DFT results

tetragonal beryllium hydride BeH2 [I-42d, #122] | HSE06 | lattice constant a 4.010 Å | lattice constant c 6.046 Å | density 0.754 g/cm³ | mean distance to the nearest neighbour 1.425 Å | shortest distance between two atoms 1.425 Å [lab value: BeH2 (amorphous): density = 0.65 g/cm³ (298 K)]
orthorhombic IrAgPtNiAl4 [Amm2, #38] | r2SCAN | energy of formation -0.7 eV per atom
Mg2SSe [Pmmn], (010) surface, 21.3 Å film | HSE06 | ionization potential 5.5 eV
monoclinic lutetium aluminum niobium oxide Lu2AlNbO7 [Cm, #8], neutral vacancy on the lutetium sublattice, 33 atoms per supercell, pure elements as reference | MACE-MPA-0 (machine-learned potential) | defect formation energy 12.4 eV
monoclinic hafnium iron nickel arsenide Hf4FeNiAs2 [Pm, #6] | r²SCAN+rVV10 | density of states within about 0.4 eV of the Fermi level 0.626 states/eV per atom
V2Ir3Zn [P4/mmm], Au substituting for Zn, 1 in 4 | HSE06 | substitution energy 1.3 eV
hexagonal Ag2CO3 [P-6, #174], aluminum on the carbon site (site 1 of 3), substitution level 1/6 | SevenNet-l3i5 (machine-learned potential) | substitution energy -1.6 eV
orthorhombic intermetallic Pd5Au [Cmmm, #65] | r2SCAN | lattice constant a 3.963 Å | lattice constant b 11.84 Å | lattice constant c 3.924 Å | density 13.15 g/cm³ | mean distance to the nearest neighbour 2.770 Å | shortest distance between two atoms 2.760 Å
Ba3Y2O6 [I4/mmm], (101) surface, 4.3 Å film | PBEsol | ionization potential 4.0 eV
calcium ruthenium phosphide CaRuP, (100) thin film, approximately 12 Å thick, indexed in the ordered unit cell, with Mg on the outermost Ca sites | r2SCAN | work function 4.1 eV
Fe4Co3PtNi2 [Amm2], (010) surface, 5.4 Å film | HISS (remark: doubtful) | density of states within about 0.2 eV of the Fermi level 0.138 states/eV per atom | spin polarisation near the Fermi level 26.02 %
trigonal intermetallic RhPt2Ga2 [P-3m1, #164], (10-10) surface, 10.7 Å thick film | LDA (remark: doubtful: it includes the strain energy of another functional's geometry) | surface energy 2.3 J/m²
monoclinic Na2CdGe2S6 [Cc, #9], gold on the cadmium site, substitution level 1/4 | r2SCAN | calculated widest gap near the Fermi level 1.828 eV | calculated gap between filled and empty levels 0.373 eV
trigonal indium gallium arsenide In3GaAs4 [P3m1, #156], (11-20) surface, 6.3 Å thick film | HSE06 | calculated smallest direct gap 1.623 eV [lab value: bulk In3GaAs4 (alloy, F-43m): band gap = 0.57 eV (13 K, photoluminescence)]
orthorhombic ZnSbI [Cmcm, #63], isolated sheet, 2-layer | r²SCAN+D3(BJ) | ionization potential 5.0 eV
C15 TiCo2 [Fd-3m], Ga substituting for Co, 25% Ga | HSE06 (remark: doubtful: the average over energy may be far from the value at the Fermi level itself, and can even change the other way) | density of states within about 0.4 eV of the Fermi level 0.527 states/eV per atom
orthorhombic intermetallic Sc5Co2Au [Fmmm, #69], lithium on the gold site, substitution level 1/4 | HSE06 | substitution energy 2.3 eV
iron palladium oxide FePd2O6, neutral palladium antisite on the iron site in a sheet, supercell of 36 atoms | HSE06 (remark: doubtful: the run may have ended in a false, metastable or unconverged electronic or spin state) | ionization potential 9.1 eV
NaCaClBr2 [Cmcm] | HSE06 | lattice constant a 4.175 Å | lattice constant b 13.56 Å | lattice constant c 10.06 Å
rhombohedral intermetallic Mg5Y [R32, #155], (10-10) surface, 6.4 Å thick film | PBEsol | density of states within about 0.2 eV of the Fermi level 0.853 states/eV per atom
tetragonal intermetallic Nb8Pt [I4/mmm, #139] | PBEsol | volume 17 Å³ per atom
cubic tin oxide SnO2 [Fd-3m, #227], (001) surface, 8.9 Å thick film | PBEsol | surface energy 0.9 J/m²
Ba2CoB2O6 [C2/m], (100) surface, 12.5 Å film | r2SCAN (remark: not the ground state) | largest spin moment on one atom 2.658 μB
Li4Ca2MgSi2N6 [C2/m], Bi substituting for Si, 1 in 4 | GW (G0W0 from HSE06) (remark: doubtful) | calculated widest gap near the Fermi level 2.041 eV